First-principles data

[SCAN+rVV10] Nb3W4Mo in P4/mmm, -3% uniaxial strain along [110]: volume = 16.1 Å³ per atom
[DFT-PBEsol] GdFeO3-type monostrontium ruthenate: volume = 11.9 Å³ per atom; vs measured: volume = 12.08 Å³/atom (diffraction)
[r²SCAN+rVV10] orthorhombic dinickel silicide, biaxially strained by -0.75% in the (100) plane: volume = 10.5 Å³ per atom; vs measured: unstrained Ni2Si (Pnma): volume = 10.92 Å³/atom (diffraction)
[DFT-r2SCAN] TlGeTe3 in P21/m, under 1 GPa pressure (remark: doubtful: the cells may differ in a second way, such as a distortion that only some of them made, so their differences needn't come from the stated change): volume = 30.2 Å³ per atom
[PET-OMat-S (machine-learned potential)] wurtzite lithium chloride: volume = 20.9 Å³ per atom; vs measured: LiCl (Fm-3m): volume = 17.00 Å³/atom (diffraction)
[SOGGA] Mo3Nb5 in P4/mmm, -2.4% [001] uniaxial strain: volume = 16.3 Å³ per atom
[PET-OMat-S (machine-learned potential)] NiPdRu2SiGe3 in Cm: volume = 14.7 Å³ per atom
[DFT (LDA)] GaAlP2 in P3m1, +1% biaxial strain in the (0001) plane: volume = 20.4 Å³ per atom
[DFT-r2SCAN] Ga4Zr3 in Immm, biaxially strained by +1% in the (001) plane: volume = 18.9 Å³ per atom
[HSE12s] Al4AgCo3 in P4/mmm, under 3 GPa pressure: volume = 12.2 Å³ per atom
[DFT-PBEsol] HfSiC2 in R3m, +0.75% [0001] uniaxial strain: volume = 13.0 Å³ per atom
[DFT-r2SCAN] GaInMn2La6S14 in P3, without spin polarization: volume = 22.8 Å³ per atom
[PET-OMat-S (machine-learned potential)] triclinic CaGe2O5, biaxially strained by -0.75% in the (001) plane: volume = 11.7 Å³ per atom; vs measured: unstrained CaGe2O5 (P-1): volume = 11.35 Å³/atom (diffraction)
[DFT-PBEsol] SrBa2O3 in C2/m, C2 ordering: volume = 19.4 Å³ per atom
[PET-OMat-S+D3(BJ) (machine-learned potential)] AlGa6BN4As4 in P1, biaxially strained by +1.5% in the (001) plane: volume = 15.9 Å³ per atom
[DFT-r2SCAN] Pt3AgAu in P1: volume = 16.0 Å³ per atom
[PET-MAD-S 1.6 (machine-learned potential)] AlKS2 in C2: volume = 30.3 Å³ per atom
[DFT-PBEsol] W4Zn3MgSe16 in C2: volume = 23.5 Å³ per atom
[HSE12s+SOC] V2Nb2Si3 in C2/m: volume = 14.3 Å³ per atom
[PET-OMat-S (machine-learned potential)] orthorhombic tungstic oxide in Pbcn (remark: doubtful): volume = 14.3 Å³ per atom; vs measured: WO3 (P21/c): volume = 13.24 Å³/atom (diffraction)
[DFT-r2SCAN] InAg2AuLa4 in R-3m: volume = 28.2 Å³ per atom
[MACE-MPA-0 (machine-learned potential)] AlCoMn2 in F-43m, biaxially strained by -1.5% in the (110) plane: volume = 11.4 Å³ per atom
[MACE-MPA-0 (machine-learned potential)] AlTa5 in Cmmm, +1.5% [010] uniaxial strain: volume = 17.8 Å³ per atom
[r²SCAN+D3(BJ)] HfS2Br2 in C2/m: volume = 25.8 Å³ per atom
[DFT-HSE06] Sc2O3 (scandium(III) oxide) in Pbca: volume = 11.4 Å³ per atom; vs measured: Sc2O3 (Ia-3): volume = 11.92 Å³/atom (diffraction)
[DFT-r2SCAN] Ni3PdTi2HfP4 in Pm: volume = 14.2 Å³ per atom
[DFT-PBEsol] Zn4Au5Ge in P4/mmm: volume = 15.8 Å³ per atom
[PET-OMat-S (machine-learned potential)] CoAgNa2Cl6 in P-3m1: volume = 27.0 Å³ per atom
[DFT-r2SCAN] Pd2Pt2La4As3P in C2, biaxially strained by +1% in the (001) plane: volume = 22.4 Å³ per atom
[DFT-HSE06] NiIn2SnO6 in R3: volume = 11.8 Å³ per atom
[DFT-r2SCAN] CdRhSr2N in P4/mmm, +2% [001] uniaxial strain: volume = 23.0 Å³ per atom
[DFT-r2SCAN] CdHg2Zn2Se5 in R3m, R3m order with 0% unlike pairs: volume = 26.7 Å³ per atom